Crystal, Space group, System, lab value, Theory, Result
orthorhombic BiN₂F₅, Immm, "(100) biaxial strain, ε = -1.5%", -, GW (G₀W₀@r2SCAN), calculated lowest direct bandgap 6.569 eV
1T-tantalum disulfide, P3̄m1, under uniaxial strain of -1.5% in the [112̄0] direction, unstrained TaS2 (Fmm2): volume = 35.06 Å³/atom (diffraction), r2SCAN+D3(BJ), mean atomic volume 19 Å³ per atom